According to r2SCANh, BiIn24Al7N32 (space group No. 1) has a V/N of 14.3 Å^3/atom.
According to r2SCAN+rVV10, Sc2HfN3 (space group No. 12) has a shear modulus μ of 186 GPa and a modulus of elasticity of 443 GPa.
At the DFT (r2SCAN) level, Ta8Rh(301) (space group No. 139) shows a WF of 4.68 eV.
At the DFT (r2SCAN) level, Ba3O(011) (space group No. 67) shows a WF of 2.42 eV.
According to r2SCAN+rVV10, TiP2S6(111) (space group No. 43) (remark: may be polar) has a surface formation energy of 0.29 J/m2.
At the the study of a defect (r2SCAN, against HSE06's band edges) level, Co_i in ordered Zr0.5Ti0.5O2 (space group No. 18) shows an energy of formation of the defect with the Fermi energy at the gap centre, in the growth limit that favours it of -1.71 eV and an interstitial formation energy at mid-gap (elemental reference) of -1.71 eV.
At the DFT (r2SCAN) level, Ba7MgGa32O56 (space group No. 5) shows a net magnetization of 0.00 Bohr magnetons per atom.
According to DFT (r2SCAN), Ba2Cu2O3 (space group C2/m) has a bulk modulus B of 52 GPa.
Experimentally, TiNiSn (F-43m) has a volume of 17.44 Å³/atom (diffraction). At the hybrid DFT (HSE06) level, half-Heusler TiNiSn (space group No. 216) shows a V/N of 17.0 Å^3/atom.
According to DFT (r2SCAN), Zn2Zr3O8 (space group P63mc) has a shear modulus μ of 34 GPa and a modulus of elasticity of 95 GPa.
At the DFT (r2SCAN) level, ThSnPo (space group No. 139) shows a net magnetization of 0.00 Bohr magnetons per atom.
At the DFT (r2SCAN) level, TcRu3(20-21) (space group No. 194) shows a WF of 4.88 eV.
At the derived from HSE06, and from the study of doping limits (r2SCAN, against HSE06's band edges) level, ScIn3S6 (space group No. 146) shows a Fermi energy range ΔEF between the two doping limits of 1.68 eV.
At the DFT (r2SCAN) level, hexagonal MnNiGa (space group No. 194) shows a resistivity × mean free path (ρλ) of 9.7 10⁻¹⁶ Ω m², a ρλ along the best axis of 8.4 10⁻¹⁶ Ω m², a ρ × λ (worst-case axis) of 10.4 10⁻¹⁶ Ω m² and a current spin polarization (I_maj − I_min)/(I_maj + I_min) of 37 %.
At the DFT (r2SCAN) level, TiV2N (space group No. 20) shows a net magnetization of 0.00 Bohr magnetons per atom.
According to HSE06+D3, a neutral Se vacancy in ZrSe3 (space group P21/m) has a vacancy-induced Δμ_tot of 0.00 Bohr magnetons.
According to DFT (r2SCAN), DyHfF7 (space group P21) has a V/N of 15.3 Å^3/atom.
At the DFT (r2SCAN) level, KSbO3 (space group No. 148) shows an E_form of -1.78 eV/atom.
At the DFT (r2SCAN) level, Mg4Ag5In (space group R-3m) (slab: large) shows a DFT-r2SCAN adsorption energy of atomic hydrogen of -0.074 eV, a CO adsorption energy (r2SCAN) of -0.46 eV and an atomic hydrogen adsorption energy minus CO adsorption energy from the r²SCAN meta-GGA of 0.38 eV.
At the r2SCAN, against HSE06's band edges level, Ge_i in cubic In2O3 shows a depth ΔE of the deepest defect level from the closer of Ec and Ev of 0.95 eV.
At the r2SCAN, against HSE06's band edges level, H_i in Ca6Si2O (space group No. 14) shows a H⁺ interstitial formation energy at the valence band edge of -0.77 eV.
When BaGa2GeS6 (trigonal, R3) is measured, the band gap is 3.26 eV. At the DFT (r2SCAN) level, BaGa2GeS6 (space group No. 1) shows a calculated Eg of 3.18 eV.
According to DFT (r2SCAN), CuHg2BSe4 (space group I-4) has a lowest formation energy of an AB + BA antisite defect pair of 0.26 eV.
At the r2SCAN+D4 level, ordered GeTe0.875S0.125 (space group No. 2) shows a V/N of 28.0 Å^3/atom.
At the DFT (r2SCAN) level, ZnInAsSe (space group No. 31) shows a V/N of 25.6 Å^3/atom.
At the DFT (r2SCAN) level, La16CuO16Se3S8 (space group No. 8) (remark: the magnetic order is undecided) shows a net magnetization of 0.02 Bohr magnetons per atom.
Experiment gives MgCO3 (R-3c) a formation enthalpy of -266 kcal/mol, or -2.31 eV/atom (298 K). According to DFT (r2SCAN), magnesite (MgCO3) (space group R-3c) has an E_form of -2.21 eV/atom.
According to hybrid DFT (HSE06), Ba8Zr3Sb4O24 (space group No. 164) (carriers: electrons) (remark: or more) has a HSE06 conduction-band effective mass in the heavy-mass direction of 50 m_0.
According to DFT (r2SCAN), HfTaSe4 (space group No. 12) has a mass per unit volume of 7.57 g/cm³, a signed distance to the hull of all other phases (positive above) of 48 meV atom⁻¹, a cohesive energy per atom of 5.27 eV/atom and a DOS(EF) of 0.35 per eV per atom.
According to DFT (r2SCAN), alpha-Ti(11-20) (space group No. 194) (remark: on (11−20), with the saddle 0.67 eV below the gas) has a dissociative adsorption barrier of gas-phase H2O (r2SCAN) of 0.00 eV.
According to hybrid DFT (HSE06), NaScTiO4 (space group Pmc21) has a calculated Eg of 4.27 eV.
According to DFT-PBEsol, Ti2SiN (space group No. 194) has a net magnetization of 0.00 Bohr magnetons per atom.